Computed values

Ag₂GeO₂ [No. 15], +1% strain applied along the [001] axis by PBEsol → lattice parameter a 8.051 Å, cell parameter along the b axis 8.531 Å, unit-cell edge length c 5.585 Å, mass per unit volume 7.033 g cm⁻³, avg. NN distance r_NN 1.995 Å, shortest bond length from O to its first coordination sphere 1.920 Å
V2WTiO8 [Pm] by revTPSS → net magnetization 0.26 μB/atom
intermetallic W₂IrAg [No. 25] by r²SCAN → density of states within about 0.2 eV of the Fermi energy 0.653 states/eV per atom, average Fermi velocity 3.952 10⁵ m/s
hafnium silver silicide (HfAgSi₂) [No. 129] by PBEsol → volume 16.2 Å³ per atom
barium strontium hafnium oxide (BaSrHf₂O₆) [No. 123] by HSE06@PBE → theoretical band gap 5.45 eV
intermetallic La₆PbSn [No. 123] by PBE → formation energy per atom -0.44 eV atom⁻¹
Zr₂Se₃S [No. 8], (100) biaxial strain, ε = +0.5% by HSE06@PBE → theoretical min. direct gap 0.958 eV
PtHf₂S₅Se, freestanding sheet by BLYP (remark: doubtful) → electron affinity (EA) 4.60 eV
barium calcium titanium oxide (BaCaTi₂O₆) [No. 121], +3.6% equibiaxial strain in (100), other strain components zero by PBEsol (remark: doubtful) → E_strain 38.70 meV atom⁻¹
lead titanium tin oxide (Pb₂TiSnO₆) [No. 25] by PBEsol → volume 13.1 Å³ per atom
zirconium molybdenum nitride (ZrMoN₂) [No. 187] by r²SCAN → density of states within about 0.2 eV of the Fermi energy 0.208 states/eV per atom, average Fermi velocity 2.538 10⁵ m/s
barium iron niobium oxide (Ba₂FeNbO₆) [No. 123], (110) biaxial strain, ε = -1% by r2SCAN+rVV10 (remark: not the ground state) → net magnetization 0.47 μB/atom
Mg₃CdS₃Te [No. 156] by PBEsol → volume 25.5 Å³ per atom
strontium gallium arsenide (SrGa₂As₂) [No. 14] by MACE-MPA-0 (machine-learned potential) → volume 25.0 Å³ per atom
chromium cobalt boride (Cr₄Co₂B) [No. 227] by PBE → lattice parameter a 10.64 Å
GeSi₃O₈ [No. 5], +2% equibiaxial strain in (001), other strain components zero by PBE+D3(BJ) → hole effective mass (harmonic mean over directions) 2.401 m_0
indium gallium sulfide (InGaS₂) [No. 187], in the unit cell of InGaSe₂ by PBE+D3(BJ) (remark: without LO-TO splitting) → top zone-centre optical mode 300 1/cm
magnesium zinc aluminum nitride (Mg₃Zn₃Al₄N₈) [No. 5], +3% [010] uniaxial strain, lateral dimensions fixed by PBEsol → E_strain 8.563 meV atom⁻¹, uniaxial normal stress (compression negative) 8.062 GPa
zirconium titanium oxide (ZrTiO₄) [No. 65], (100) biaxial strain, ε = -1.6% by rigid-ion Morse (force field) → E_strain 9.314 meV atom⁻¹, mean in-plane normal stress in the tension-positive convention -8.260 GPa
vanadium platinum silicide (VPtSi) [No. 216], in the unit cell of VCoSi by LDA → density of states within about 0.2 eV of the Fermi energy 1.003 states/eV per atom, average Fermi velocity 2.473 10⁵ m/s, maximum local spin moment 0.000 Bohr magnetons, spin polarisation near the Fermi level 5.45 %
HfSi₅N₈ [No. 6] by HSE06@PBE → theoretical band gap 4.36 eV
hafnium nitride (HfN) [No. 194], -0.8% strain applied along the [0001] axis by r²SCAN (remark: without LO-TO splitting) → top zone-centre optical mode 674 1/cm
Co2NiCu [P-6m2] by PBE → density of states within about 0.2 eV of the Fermi energy 0.945 states/eV per atom, average Fermi velocity 3.161 10⁵ m/s, spin polarisation near the Fermi level -66.24 %, maximum local spin moment 1.683 Bohr magnetons, direction-averaged Drude plasma frequency 6.046 eV, in-plane Drude plasma frequency 6.345 eV
rhenium molybdenum oxide (Re₂MoO₉) [No. 123] by RPBE (remark: doubtful) → density of states within about 0.4 eV of the Fermi energy 0.175 states/eV per atom
manganese cobalt boride (MnCoB₂) [No. 31] by PBE → density of states within about 0.2 eV of the Fermi energy 0.510 states/eV per atom, spin polarisation near the Fermi level -45.65 %, maximum local spin moment 1.777 Bohr magnetons
ScTaGeO [P-6m2] by MACE-MPA-0 (machine-learned potential) → elastic modulus C44 49.82 GPa
Ge3Si3N8 [Pm], -1.6% biaxial strain in the (001) plane by r²SCAN → lattice parameter a 7.685 Å, cell parameter along the b axis 2.945 Å, unit-cell edge length c 7.874 Å, mass per unit volume 4.417 g cm⁻³, avg. NN distance r_NN 1.756 Å, shortest bond length from Ge to its first coordination sphere 1.783 Å
niobium oxide (Nb₂O₅) [No. 59], -1% strain applied along the [001] axis by CHGNet 0.3.0 (machine-learned potential) → volume 14.5 Å³ per atom; vs experiment: unstrained Nb2O5 (C2/c): volume 11.91 Å³/atom (diffraction)
diamond-structure Pb [Fd-3m] by LDA (VWN) → density of states within about 0.2 eV of the Fermi energy 0.281 states/eV per atom, average Fermi velocity 8.160 10⁵ m/s
Cd₆S₃Se₂Te [No. 8] by PBEsol → volume 27.4 Å³ per atom
lead iodide (PbI₂), freestanding sheet by HSE06@PBE → electron affinity (EA) 3.54 eV
magnesium zinc oxide (MgZnO₂) [No. 115], (110) biaxial strain, ε = -1.6% by rigid-ion Morse (force field) → volume 11.8 Å³ per atom